Simulation summary

| compound | symmetry | case | experimental value | functional | remark | result |
|---|---|---|---|---|---|---|
| Fe7Ge | Im-3m | double counting: fixed, kelvin: 600 | - | PBEsol+DMFT at 600 K with a fixed double counting | - | magnetic-ion contribution to the states at the poorer edge of the DMFT gap (0 if there is no gap or a wide band sets it) 0.0 % |
| CoP2O7 | P21 | - | - | r²SCAN+U | - | largest atomic magnetic moment 0.94 μ_B; magnetization 0.00 T; E(lowest non-FM order) − E(FM) -1 meV per magnetic atom |
| Al(SeO3)Br·6H2O | R3 | - | - | HSE06 | - | calculated min. direct gap 6.15 eV |
| orthorhombic CaSnO3 | - | - | band gap 4.4 eV (powder, diffuse reflectance) | HSE06 | - | calculated band gap 4.19 eV |
| Cs2ZnMn2S4 | P42/nnm | - | - | r²SCAN+rVV10 | - | total magnetic moment per atom 0.00 Bohr magnetons per atom |
| AlSe | P63/mmc | - | - | r²SCAN+rVV10 | - | total magnetic moment per atom 0.00 Bohr magnetons per atom |
| La5Sn3 | P63/mcm | - | - | r²SCAN+rVV10 | - | total magnetic moment per atom 0.36 Bohr magnetons per atom |
| MnSb2 | I212121 | - | - | HSE06 | - | calculated min. direct gap 0.84 eV |
| KAu3Cd2 | P6/mmm | - | - | r2SCAN | - | formation enthalpy -0.26 eV/atom |
| NaMgN | P213 | - | - | r2SCAN | - | total magnetic moment per atom 0.00 Bohr magnetons per atom |
| ArTlTaCl6 | F-43m | - | - | HSE06 | - | calculated band gap 3.83 eV |
| SmMnCoSiC | C2/m | double counting: fixed, kelvin: 600 | - | PBEsol+DMFT at 600 K with a fixed double counting | 4f levels left out | magnetic-ion contribution to the states at the poorer edge of the DMFT gap (0 if there is no gap or a wide band sets it) 0.0 % |
| Mn2BC | Cmcm | - | - | r2SCAN | - | V/N 8.5 A^3/atom |
| Li2GeO3 | C2/m | - | Li2GeO3 (Cmc21): optical gap 6.0 eV | r²SCAN0 | - | calculated band gap 8.05 eV |
| SrNdNiO4 | I4mm | - | - | PBE | 4f moments left out | total magnetic moment per atom 0.00 Bohr magnetons per atom |
| Cs2As4O7 | C2 | - | - | r2SCAN | - | crystal density 4.08 g cm⁻³; ΔE vs. competing phases 30 meV atom⁻¹ |
| CmPt | Pm-3m | - | - | r2SCAN | the magnetic order is undecided | largest atomic magnetic moment 6.86 μ_B; magnetization 0.00 T; magnitude of the spin polarisation P at the Fermi energy 0.0 %; E(lowest non-FM order) − E(FM) -3 meV per magnetic atom |
| Tl2CrBr4 | Cmce | - | - | r²SCAN+rVV10 | - | V/N 31.3 A^3/atom |
| marshite (CuI) | - | - | - | r²SCAN+D3 | - | total magnetic moment per atom 0.00 Bohr magnetons per atom |
| Ba(OH)2·H2O | Pm | - | Ba(OH)2(H2O) (phase not stated): density 3.743 g/cm³ (powder, relative density) | r2SCAN | - | crystal density 3.73 g cm⁻³; ΔE vs. competing phases 24 meV atom⁻¹; crystal binding energy relative to isolated atoms 4.08 eV/atom |
| KBe2F5 | I41 | - | - | r²SCAN+rVV10 | - | total magnetic moment per atom 0.00 Bohr magnetons per atom |
| VRe2O9 | Cmc21 | - | - | r2SCAN | - | largest hopping integral in the frontier d bands 0.127 eV; spread in frontier d-orbital energies ε_d 0.00 eV; bandwidth W of the frontier d band 0.55 eV; electronic dimensionality from the connectivity of the dominant hopping integrals 1 |
| LaCoSiH | P4/nmm | - | - | r2SCAN | - | V/N 15.8 A^3/atom |
| Co2Al3 | P-3m1 | (01-11)-oriented surface | - | r2SCAN | - | work function 4.38 eV |